Calculated properties

* AlGa3S4 (C2): GGA-PBEsol volume 20.6 Å3/atom
* Nb3W2Mo (P2/m), +2.25% uniaxial strain along [001]: HSE volume 16.7 Å3/atom
* TaSi (P213): DFT-LDA volume 15.3 Å3/atom
* ordered In0.25Ga0.75P (Amm2): PET-OMAD-S+D3(BJ) (machine-learned potential) volume 20.8 Å3/atom
* Tl2SnPbSe3 (Cm): r²SCAN volume 30.9 Å3/atom
* BeCd3Te3S (Cm): PET-MAD-S 1.6 (machine-learned potential) volume 28.8 Å3/atom
* tin(II) sulfide (P3m1): DFT-LDA (remark: doubtful: it relaxed to a cell whose proportions differ from the given one's by over 8%) volume 24.2 Å3/atom; vs expt.: SnS (Pnma): volume 24.19 Å³/atom (diffraction)
* SiO2 (I-42d): r²SCAN volume 14.9 Å3/atom; vs expt.: SiO2 (P3121): volume 12.58 Å³/atom (diffraction)
* Au3Al (P63/mmc): GGA-PBEsol volume 16.4 Å3/atom
* NbPt3 (P4/mmm): DFT-LDA volume 15.1 Å3/atom; vs expt.: NbPt3 (P21/m): volume 15.35 Å³/atom (diffraction)
* cadmium selenide (Cmc21): Stillinger-Weber (force field) volume 27.7 Å3/atom; vs expt.: CdSe (P63mc): volume 28.05 Å³/atom (diffraction)
* Zr3S3Se2Te (P3m1): DFT-LDA volume 23.1 Å3/atom
* Sc3In4Si2 (P-62m): PET-MAD-S 1.6 (machine-learned potential) volume 21.2 Å3/atom
* cobalt disilicide (I4/mcm), at 1.5 GPa: GFN1-xTB (tight binding) volume 12.9 Å3/atom; vs expt.: CoSi2 (Fm-3m) at ambient pressure: volume 12.87 Å³/atom (diffraction)
* Mg2Hg2Se3Te (P3m1), -1% biaxial strain in the (0001) plane: AM05 volume 29.2 Å3/atom
* ordered Zn0.5Hg0.5InF5 (P-1): SevenNet-0 (machine-learned potential) volume 15.7 Å3/atom
* rock-salt silver(I) chloride: DFT-LDA volume 19.2 Å3/atom; vs expt.: volume 21.33 Å³/atom (diffraction)
* calcium fluoride (P-62m): GGA-PBEsol volume 12.0 Å3/atom; vs expt.: CaF2 (Fm-3m): volume 13.50 Å³/atom (100 K, diffraction)
* Ca2Mg3Ag (R-3m): r²SCAN volume 26.0 Å3/atom
* Nb2Ni4Al3Ge3 (I4/mmm), at 5 GPa: HSE volume 13.0 Å3/atom
* ZrCoZnIn (F-43m): GGA-PBEsol volume 15.8 Å3/atom
* ordered In0.5Ga0.125Al0.375P (I-4m2): PET-MAD-S 1.6+D3(BJ) (machine-learned potential) volume 22.6 Å3/atom
* RbLiSnCl6 (P312), +0.8% biaxial strain in the (0001) plane: PET-OMat-S+D3(BJ) (machine-learned potential) volume 29.5 Å3/atom
* MgSc2InN (P4/mmm): r²SCAN volume 17.2 Å3/atom
* nickel perrhenate (P-3m1), +2% biaxial strain in the (0001) plane: r2SCAN+rVV10 volume 14.9 Å3/atom
* Ir3Au (Cmmm): DFT-LDA volume 14.5 Å3/atom
* Tl2CdZnF6 (P4/mmm), at 4 GPa: SCAN+rVV10 volume 14.7 Å3/atom
* MoRuAu (I4mm): r²SCAN volume 15.7 Å3/atom
* thorium nitride bromide (P4/nmm), -1% biaxial strain in the (001) plane: HSE (remark: doubtful: it relaxed to a cell whose proportions differ from the given one's by over 8%) volume 24.2 Å3/atom
* PtNiGeSi (Pmm2), at 5 GPa: SOGGA volume 13.1 Å3/atom
* BaB2SiTe6 (P1): PET-MAD-S 1.6 (machine-learned potential) volume 29.2 Å3/atom
* half-Heusler LiMgAs: PET-MAD-S 1.6 (machine-learned potential) volume 19.5 Å3/atom